trigonal lithium hexafluorophosphate (LiPF6) in P312 | r2SCAN0 | calculated electronic band gap 12.33 eV
SrSnN2 in Pna21 | r²SCAN | atomic volume 17.6 A^3/atom
hexagonal sodium zinc arsenide (NaZnAs) in P-6m2 | r²SCAN | decomposition energy ΔEd (compound minus competing phases) 38 meV per atom
NaLa2TaO6 in P21/c | HSE | calculated electronic band gap 5.70 eV
CoO(OH) in Pmn21, no spin | r2SCAN+rVV10 | atomic volume 6.8 A^3/atom; vs observed: CoO(OH) (P63/mmc): volume 7.77 Å³/atom (diffraction)
rhombohedral TbH2Br in R-3m | r2SCAN+rVV10 (remark: 4f moments left out) | magnetic moment 0.00 μB per atom
hexagonal iridium platinum boride (Ir2Pt7B) in P-6m2 | GGA-PBEsol | logarithmically averaged phonon energy ħω_log 11.6 meV | intrinsic London penetration depth 39 nm | clean-limit coherence length 452 nm | λ⟨ω²⟩ 109 meV²
orthorhombic sodium platinum oxide (Na2PtO2) in Immm | r²SCAN | theoretical density 6.71 g cm⁻³ | decomposition energy ΔEd (compound minus competing phases) -30 meV per atom | cohesive energy 3.95 eV per atom
tetragonal tungsten(IV) oxydichloride (WOCl2) in P42/mcm | r2SCAN+U+rVV10 | E_f -1.38 eV per atom; vs observed: WOCl2 (phase not stated): formation enthalpy -648 kJ/mol, or -1.68 eV/atom (298 K)
trigonal calcium nickel fluoride (CaNiF6) in P-31c | r²SCAN | atomic volume 13.1 A^3/atom
hexagonal intermetallic SrAgPb in P63/mmc | r²SCAN | bulk modulus B0 37 GPa
tetragonal beryllium tetrafluoroborate (Be(BF4)2) in P4/ncc | r²SCAN | theoretical density 2.21 g cm⁻³ | decomposition energy ΔEd (compound minus competing phases) 33 meV per atom | cohesive energy 5.21 eV per atom
cubic Ba2NiTeO6 in Fm-3m | r2SCAN+U | largest site-resolved magnetic moment 1.73 Bohr magnetons | μ_0M_s 0.00 T | energy of the lowest non-ferromagnetic order relative to the ferromagnetic state -25 meV per magnetic atom
TiCrAs in P4/nmm, double counting: fixed, kelvin: 600 | PBEsol+DMFT at 600 K with a fixed double counting | magnetic-ion contribution to the states at the poorer edge of the DMFT gap (0 if there is no gap or a wide band sets it) 0.0 %
tetragonal cesium cobalt fluoride (CsCo2F7) in P4/mmm | r2SCAN+U | theoretical density 4.17 g cm⁻³ | decomposition energy ΔEd (compound minus competing phases) 15 meV per atom
MnVO4 in C2/c | r2SCAN+U+rVV10 | calculated minimum vertical gap between the valence and conduction bands 1.41 eV
rhombohedral sodium lutetium gold oxide (NaLu2AuO4) in R-3m | r²SCAN | calculated electronic band gap 2.73 eV
glaserite-type Rb3YV2O8 | HSE | calculated electronic band gap 4.98 eV
tetragonal thallium nickel palladium fluoride (Tl2NiPdF6) in P4/mmm, transition: Néel | r2SCAN linear response, Monte Carlo | Néel temperature from linear-response theory 536 K
Sc4Ir7Ge6 in Im-3m | GGA-PBE | theoretical density 11.82 g cm⁻³ | decomposition energy ΔEd (compound minus competing phases) -106 meV per atom | cohesive energy 6.15 eV per atom | density of states at the Fermi level 0.42 per eV per atom
trigonal Eu2PF2 in P-3m1 | r2SCAN+U | total-energy difference between valence configurations (trivalent minus divalent) 0.44 eV per ion | (V_divalent − V_trivalent)/V_divalent 10.8 %
tetragonal cesium mercury fluoride (CsHgF3) in P4/mmm | r²SCAN | magnetic moment 0.00 μB per atom
cubic sodium platinum hydride (Na2PtH6) in Fm-3m | GGA-PBE | atomic volume 11.1 A^3/atom
triclinic sodium copper manganese oxide (Na4CuMn5O10) in P-1, species: O2 | r²SCAN | O2 release energy 4.72 eV per molecule | relative mass loss Δm/m0 for the first O2 release step 2.7 %